First-principles data

CHGNet 0.3.0 (machine-learned potential) predicts that Rh has a V/N of 14.2 Å3/atom. Experiment gives it a volume of 13.75 Å³/atom (diffraction).
PBEsol gives ordered In0.5Ga0.5N (P-4m2, no. 115) (+3.6% shear strain between [110] and [001]) an average nearest-neighbor distance of 2.008 Å, a shortest bond length from Ga to its first coordination sphere of 1.966 Å and a distance from Ga to its farthest first-shell neighbor of 1.980 Å.
PBEsol predicts that ordered Cd0.5Zn0.5S (P-4m2, no. 115) has a direction-averaged hole mass mh (harmonic mean) of 0.328 m_e.
PBE predicts that Sn3CdZnSe5 (Cm, no. 8) has a heat of formation of -0.42 eV per atom.
PBEsol gives half-Heusler ZrCoBi (-1% uniaxial strain along [001]) an εs of 29.0.
PBEsol predicts that RhCuAl (P3m1, no. 156) (at 9 GPa) (remark: without LO-TO splitting) has a highest Γ-point phonon frequency of 393 cm-1.
rev-vdW-DF2 predicts that GaBNSb (R3m, no. 160) has a V/N of 14.3 Å3/atom.
TPSS gives ScAlIn2O6 (R3, no. 146) a computed bandgap of 2.71 eV.
PBEsol gives NbWMo (P3m1, no. 156) (at 6 GPa) an average DOS within approximately ±0.2 eV of the Fermi level of 0.479 states/eV per atom and a mean Fermi speed of 8.170 10⁵ m/s.
HSE06 gives an atomically thin sheet of TiPO3 a computed bandgap of 0.00 eV.
optB88-vdW gives SbVSe4 (P-6m2) a spin polarization ratio near the Fermi energy of -13.37 % and a largest single-site spin moment (m_max) of 1.124 μB.
PBE+D3(BJ) predicts that MgCdZnO3 (P3m1, no. 156) (+1.5% uniaxial strain along [1-100]) (remark: doubtful) has a direction-averaged hole mass mh (harmonic mean) of 1.183 m_e.
PBE predicts that Ti5S8 (C2/m) (+2.4% biaxial strain in the (001) plane) has an average DOS within approximately ±0.4 eV of the Fermi level of 0.630 states/eV per atom, a strain energy of 9.693 meV/atom and a mean in-plane stress σ∥ (positive = tensile) of 3.195 GPa.
r2SCAN predicts that TiPN3 (Amm2, no. 38) has a shear modulus (VRH average) of 63.25 GPa, a polycrystalline Young's modulus (Hill) of 170.9 GPa, a ν (Hill average) of 0.351, a longitudinal sound velocity vl (polycrystalline) of 9.335 km s⁻¹ and a speed of sound (shear waves, polycrystal) of 4.477 km s⁻¹.
MACE-MPA-0 (machine-learned potential) predicts that FeIrP (Amm2, no. 38) has a V/N of 12.8 Å3/atom.
r2SCAN gives BiVSe2Te2 (P2/m, no. 10) (remark: doubtful: it includes the strain energy of another functional's geometry) a heat of formation of -0.34 eV per atom.
HSE06 predicts that rock salt CaS (-1.2% biaxial strain in the (111) plane) has a computed minimum direct band gap of 4.268 eV. In experiments on unstrained CaS (Fm-3m), the smallest direct gap is 5.3 eV.
rigid-ion Morse (force field) predicts that BaSrZrSnO6 (Pmmm, no. 47) has a shear modulus (VRH average) of 95.18 GPa and a polycrystalline Young's modulus (Hill) of 239.8 GPa.
SevenNet-0 (machine-learned potential) gives Rb2CuCl4 (Cmce, no. 64) (+1% biaxial strain in the (001) plane) a strain energy of 0.536 meV/atom and a mean in-plane stress σ∥ (positive = tensile) of 0.281 GPa.
PBE gives Ba2CaTi3O9 (Amm2) (+1.5% biaxial strain in the (001) plane) a direction-averaged hole mass mh (harmonic mean) of 1.347 m_e, a strain energy of 5.274 meV/atom and a mean in-plane stress σ∥ (positive = tensile) of 4.361 GPa.
rev-vdW-DF2 predicts that ordered Si2.5Sn0.5C2 (R3m, no. 160) (at 3 GPa) has a V/N of 13.0 Å3/atom.
PBEsol predicts that ThOs2Si2 (I4/mmm, no. 139) has a minimum optical phonon frequency ω_min at the Γ point (imaginary modes negative) of 97.01 cm-1.
HSE06@PBE predicts that GaAl2As3 (P3m1, no. 156) has a computed bandgap of 1.91 eV.
r2SCAN gives Ca4FeVO8 (Cmmm, no. 65) a largest single-site spin moment (m_max) of 4.060 μB.